| Compound | Space group | Functional | Compression modulus [GPa] | expt. |
|---|---|---|---|---|
| ordered Hf0.5Zr0.5B2 | No. 47 | r²SCAN | 250 | - |
| mercury tin selenide (Hg2Sn3Se8) | No. 12 | r2SCAN+rVV10 | 37 | - |
| titanium tantalum silicide (TiTaSi) | No. 139 | r²SCAN | 183 | - |
| zirconium lead germanide (Zr5Pb3Ge) | No. 193 | r²SCAN | 109 | - |
| NbBr2 | C2/m | r2SCAN+rVV10 | 20 | - |
| Sb4Te2Se | No. 166 | r2SCAN+rVV10 | 33 | - |
| rhodium diarsenide (RhAs2) | No. 14 | r2SCAN+rVV10 | 152 | - |
| W3O8 | Pbam | r2SCAN+U | 193 | - |
| HfTi2Mn intermetallic | No. 216 | r²SCAN | 89 | - |
| TlBiSe2 | R-3m | r²SCAN | 40 | bulk modulus 35.1 GPa (powder, equation of state under pressure) |
| silver selenide (Ag8Se) | No. 139 | r2SCAN+rVV10 | 104 | - |
| zircon-type calcium chromate | - | r2SCAN+rVV10 | 85 | bulk modulus 103.7 GPa (powder, energy-dispersive X-ray diffraction in a diamond anvil cell) |